First-principles data

DFT (PBEsol) gives hexagonal tungsten carbide (P-6m2, no. 187) (pressurized to 5 GPa) a D(E) averaged from about 0.2 eV below to about 0.2 eV above E_F of 0.145 states/eV per atom, a polarization-averaged intraband plasma energy of 3.366 eV, a Drude plasma frequency for light polarized in the basal plane of 3.404 eV, a ħω_p,c of 3.290 eV, a mean ρ_0 × λ over crystal directions of 24.39 10⁻¹⁶ Ω m² and a resistivity–mean free path product in the basal plane of 23.13 10⁻¹⁶ Ω m².
DFT (PBEsol) predicts that cubic potassium bismuthide (Fm-3m, no. 225) (pressurized to 1 GPa) has a V/N of 36.6 Å³/atom. In the lab, K3Bi (P63/mmc) at ambient pressure shows a volume of 45.17 Å³/atom (diffraction).
PW91 gives gamma-MoC (P-6m2) a D(E) averaged from about 0.2 eV below to about 0.2 eV above E_F of 0.212 states/eV per atom and an average v_F of 5.642 10⁵ m/s.
PW91 predicts that Ti2HfC2N (I4mm) (on the lattice of Ti2VC2N) has a D(E) averaged from about 0.2 eV below to about 0.2 eV above E_F of 0.242 states/eV per atom.
EAM (force field) predicts that Al (Fm-3m) (at 3 GPa) has a V/N of 16.0 Å³/atom. As measured, Al (Fm-3m) at ambient pressure has a volume of 16.41 Å³/atom (diffraction).
DFT (PBEsol) gives AgHgS (Cmcm) a D(E) averaged from about 0.2 eV below to about 0.2 eV above E_F of 0.382 states/eV per atom.
DFT (PBEsol) gives β-silicon carbide a Poisson's ratio (Hill) of 0.170, an empirically estimated Vickers hardness of 28.25 GPa, a speed of sound (longitudinal, polycrystalline) of 12.10 km/s, a polycrystalline transverse sound velocity of 7.629 km/s and a Θ_D (elastic) of 1147 K. In the lab, it shows a Poisson's ratio of 0.21 (beta, polycrystal, 298 K, CVD), a Vickers hardness of 2540 kgf/mm² (β, polycrystal, CVD, 1 kg load), a longitudinal speed of sound of 11.2 km/s (cubic) and a Debye temperature of 1200 K (3C). In the lab, SiC (phase not stated) shows a transverse speed of sound of 7.27 km/s (approximate).
DFT (PBEsol) predicts that VCoSi (F-43m, no. 216) has a V/N of 12.8 Å³/atom. Experiment gives VCoSi (Pnma) a volume of 12.23 Å³/atom (293 K, diffraction).
r2SCAN meta-GGA gives TiTa2Ru3 (P4/mmm, no. 123) an out-of-plane (c-axis) ρλ product of 6.060 10⁻¹⁶ Ω m².
PET-MAD-S 1.6 (machine-learned potential) gives MgZnO2 (P-6m2) (+1% biaxial strain in the (0001) plane) a direction-averaged lattice contribution to the thermal conductivity at room temperature of 29.20 W m⁻¹ K⁻¹, a 300 K lattice thermal conductivity (LTC) transverse to the c axis of 23.20 W m⁻¹ K⁻¹, a lattice contribution to the c-axis thermal conductivity at room temperature of 41.19 W m⁻¹ K⁻¹ and an orientation-averaged phonon thermal conductivity at room temperature for isotopically pure material of 30.32 W m⁻¹ K⁻¹.
LAK predicts that CdHgTe2 (P3m1) has an E_f of -0.32 eV per atom.
GW (G0W0 from PBE) gives Mg2ZnO3 (I4/mmm, no. 139) a calculated direct band gap of 5.313 eV.
DFT (PBEsol) predicts that Ti4CN3 (Pm-3m, no. 221) has a density ρ of 5.400 g/cm³, an average nearest-neighbor distance of 2.113 Å, an a-axis lattice constant of 4.226 Å, a mean C–neighbor distance (6 nearest neighbors) of 2.113 Å and a mean N–neighbor distance (6 nearest neighbors) of 2.113 Å.
PBEsol+D3(BJ) gives rock-salt sodium bromide (+3% (111) biaxial strain) a strain energy per atom of 4.612 meV atom⁻¹ and an average in-plane stress (tensile positive) of 1.036 GPa.
DFT (PBEsol) predicts that Hf3ScB8 (P6/mmm) has a V/N of 9.7 Å³/atom.
DFT (PBEsol) gives L10 TiGa a density ρ of 6.462 g/cm³, an average nearest-neighbor distance of 2.774 Å, an a-axis lattice constant of 2.777 Å, a c of 3.919 Å and an average Ga-site bond length (12 nearest neighbors) of 2.775 Å.
CHGNet 0.3.0 (machine-learned potential) gives Ti2AlC MAX phase (P63/mmc) (+1% biaxial strain in the (0001) plane) a V/N of 14.1 Å³/atom.
DFT (PBEsol) gives HgZn2Se2Te (P3m1, no. 156) a V/N of 26.3 Å³/atom.
DFT (PBEsol) gives Ti (P6/mmm) (-0.5% biaxial strain in the (0001) plane) a D(E) averaged from about 0.2 eV below to about 0.2 eV above E_F of 0.957 states/eV per atom, an average v_F of 2.414 10⁵ m/s, a polarization-averaged intraband plasma energy of 3.360 eV, a Drude plasma frequency for light polarized in the basal plane of 3.396 eV, a ħω_p,c of 3.287 eV and a mean ρ_0 × λ over crystal directions of 13.35 10⁻¹⁶ Ω m². Experiment gives unstrained Ti (P63/mmc) a plasma energy of 2.52 eV (Drude fit by eye to infrared optical constants).
DFT (PBEsol) predicts that rock-salt cesium fluoride (pressurized to 1 GPa) has a second-order elastic constant C44 of 7.12 GPa, a Poisson's ratio (Hill) of 0.334, a speed of sound (longitudinal, polycrystalline) of 3.073 km/s, a polycrystalline transverse sound velocity of 1.533 km/s and a Θ_D (elastic) of 173.9 K. When CsF (Fm-3m) at ambient pressure is measured, the Debye temperature is 245 K. When CsF (NaCl structure, Fm-3m) at ambient pressure is measured, the Poisson's ratio is 0.323 (polycrystal, 298 K, Voigt-Reuss-Hill average of single-crystal constants, from single-crystal elastic constants). When CsF (rocksalt, Fm-3m) at ambient pressure is measured, the C44 is 7.58 GPa.
PET-MAD-S 1.6 (machine-learned potential) gives beryllium telluride (F-43m, no. 216) (+0.8% (001) biaxial strain) a strain energy per atom of 0.964 meV atom⁻¹ and an average in-plane stress (tensile positive) of 0.798 GPa.
r2SCAN meta-GGA gives WC-type molybdenum phosphide (uniaxially strained by -1.5% along [11-20]) a V/N of 14.3 Å³/atom. In the lab, unstrained MoP (P-6m2) shows a volume of 14.35 Å³/atom (diffraction).
r2SCAN meta-GGA predicts that rock-salt zirconium monocarbide (Fm-3m, no. 225) has a D(E) averaged from about 0.2 eV below to about 0.2 eV above E_F of 0.133 states/eV per atom, a polarization-averaged intraband plasma energy of 3.222 eV and a mean ρ_0 × λ over crystal directions of 32.20 10⁻¹⁶ Ω m².
HSE06@PBE gives Na2LiF3 (Immm, no. 71) a calculated VBM–CBM gap of 8.98 eV.